La1 Sn2 Ta2 in I4/mmm, tetragonal was studied in HSE06 hybrid DFT, where its calculated VBM–CBM gap equals 0.00 eV.
As measured, C26H17F2NO4 (P-1) at ambient pressure has a volume of 10.11 Å³/atom (173 K, diffraction). C₂₆H₁₇F₂NO₄ in P1̄, triclinic (at a pressure of 6 GPa) was studied in rVV10, where its mean atomic volume equals 7.9 Å³ per atom.
Within DFT (PBEsol), Fe1 Ni1 Pd1 Pt1 in Pmm2, orthorhombic (-3.6% equibiaxial strain in (100)) is found to have a cell length a of 3.925 Å, a unit-cell parameter b of 3.638 Å, a cell parameter along the c axis of 10.64 Å, a ρ of 13.64 g cm⁻³, a mean nearest-neighbour distance of 2.508 Å and a shortest Ni–X distance (X in the first shell) of 2.453 Å.
Ir3 Si1 in Fm3̄m, cubic was studied in DFT (PBEsol), where its calculated VBM–CBM gap equals 0.00 eV.
As1 Br2 Ca4 Sb1 in I4̄m2, tetragonal was studied in DFT (PBEsol), where its Hill-averaged shear modulus G_H equals 20.56 GPa, its aggregate Young's modulus Y (VRH) equals 50.90 GPa, its C11 equals 89.38 GPa, its C12 equals 20.65 GPa and its C13 equals 15.22 GPa.
C₁₀H₁₀Br₄ in P2₁/c, monoclinic (at a pressure of 2 GPa) was studied in MACE-MPA-0+D3(BJ) (machine-learned potential) (remark: without LO-TO splitting), where its ω_max(Γ) equals 3170 1/cm.
Ge1 Sb3 in R3̄m, rhombohedral (at the lattice parameters of SnSb₃) was studied in WC, where its DOS near E_F (about ±0.2 eV) equals 0.477 states/eV per atom.
Hg4Zn3Se2Te5 in R3m (+3% shear strain between [1-100] and [0001]) was studied in BEEF-vdW, where its calculated VBM–CBM gap equals 0.00 eV.
Within rSCAN, Co2 Ru1 Ta1 in P4/mmm, tetragonal (uniaxially strained by +2.4% along [100]) is found to have a DOS near E_F (about ±0.2 eV) of 0.961 states/eV per atom and an avg. Fermi velocity v_F of 3.372 10⁵ m/s.
Co2 Li1 Sc4 in R3̄m, rhombohedral was studied in r2SCAN meta-GGA (remark: doubtful: it relaxed to a cell whose proportions differ from the given one's by over 8%), where its C33 equals 120.8 GPa, its C44 equals 30.35 GPa, its ν_H equals 0.364, its polycrystalline longitudinal elastic wave velocity v_l equals 5.221 km/s, its polycrystalline transverse sound velocity equals 2.415 km/s and its Debye characteristic temperature from elastic data equals 310.0 K.
Br2 I4 In2 Ti1 in C2/m, monoclinic was studied in r2SCAN meta-GGA, where its formation energy per atom equals -0.99 eV atom⁻¹.
Pb4 Sc2 Y1 in Immm, orthorhombic was studied in rev-vdW-DF2 (remark: doubtful: it includes the strain energy of another functional's geometry), where its formation energy per atom equals -0.24 eV atom⁻¹.
Within DFT (PBEsol), Na2YAsO4 in P2/m is found to have a mean atomic volume of 12.9 Å³ per atom.
Within HSE06+D3, CO₂ phase III (at a pressure of 4 GPa) (remark: doubtful: two programs disagree under rVV10) is found to have a harmonic mean of the directional hole effective masses of 2.174 mₑ.
Within DFT (PBEsol), O6 Te1 W1 in Cmmm, orthorhombic (-1.6% equibiaxial strain in (100)) is found to have a calculated VBM–CBM gap of 1.40 eV.
Within r2SCAN meta-GGA, In2GaAlSb4 in Amm2 is found to have a frequency of the lowest Γ-point optical mode (negative values denote imaginary frequencies) of 35.17 1/cm.
Hf1 Li1 Pd2 in Fm3̄m, cubic was studied in SevenNet-0 (machine-learned potential), where its C11 equals 108.6 GPa, its C12 equals 120.6 GPa and its C44 equals 19.49 GPa.
Within DFT (PBEsol), Ge3 Mg4 Se5 Te2 in R3m, rhombohedral (at the lattice parameters of Mg₄Sn₃Se₅Te₂) is found to have a calculated VBM–CBM gap of 0.60 eV.
Within DFT-LDA, FeCo2Si in P4/mmm (on the lattice of FeCo2Ga) is found to have an orbital magnetic moment of the most magnetic element of 0.100 μ_B.
Cl4 Ga1 Hg1 in P1̄, triclinic was studied in rev-vdW-DF2, where its formation energy per atom equals -1.06 eV atom⁻¹.
WTiIr2O8 in Cmm2 (-0.5% biaxial strain in the (100) plane) was studied in r2SCAN meta-GGA, where its mean atomic volume equals 10.9 Å³ per atom.
Ag1 C4 P3 in Ima2, orthorhombic was studied in r²SCAN+D3(BJ), where its strong optical absorption onset E_onset at 10 μm⁻¹ equals 0.762 eV, its reflectance (589 nm) equals 29.47 %, its refractive index at 589 nm equals 2.367, its imaginary refractive index (589 nm) equals 1.445, its refractive index at 193 nm equals 1.433 and its imaginary refractive index (193 nm) equals 0.806.
Within DFT-LDA, CoNi2Si2 in I4/mmm (on the lattice of WNi2Si2) is found to have a DOS near E_F (about ±0.2 eV) of 0.783 states/eV per atom, a spin polarization near E_F of -5.93 % and a maximum local spin moment of 0.662 μ_B.
An atomically thin sheet of I2 Zn1 was studied in r2SCAN meta-GGA, where its harmonic mean of the directional hole effective masses equals 0.468 mₑ.
Within PET-MAD-S 1.6 (machine-learned potential), Mo1 Rh4 in I4/mmm, tetragonal is found to have a mean atomic volume of 14.1 Å³ per atom.
Ta2NbMo6 in C2/m was studied in HSE12s, where its DOS near E_F (about ±0.2 eV) equals 0.412 states/eV per atom.
Cr1 V8 W3 in C2/m, monoclinic was studied in r2SCAN meta-GGA, where its calculated VBM–CBM gap equals 0.00 eV.
Within DFT (PBEsol), TiSn3S8 in R-3m (-1% biaxial strain in the (11-20) plane) is found to have a ΔE vs. the undeformed cell of 1.507 meV per atom and an average of the two in-plane principal stresses (tension taken as positive) of -0.907 GPa.
Ir5Ni3 in I-4m2 was studied in DFT (PBEsol), where its DOS near E_F (about ±0.2 eV) equals 1.603 states/eV per atom.
Within AM05, K1 Rb1 S1 Zn1 in F4̄3m, cubic is found to have a calculated VBM–CBM gap of 1.95 eV.
Within WC, Pb3 S1 Se1 Te1 in P3m1, trigonal is found to have a formation energy per atom of -0.54 eV atom⁻¹.
Within LDA (VWN), Mn1 Se4 Ta2 in C2/m, monoclinic (collinear up-up-down state) is found to have a calculated VBM–CBM gap of 0.00 eV.